Benchmark for C5H4N2O5Pb (P21/c)

Volume. In the lab it is 11.08 Å³/atom (295 K, diffraction) and 10.29 Å³/atom (273 K, diffraction). Calculations give 9.98 Å³/atom with r²SCAN+rVV10.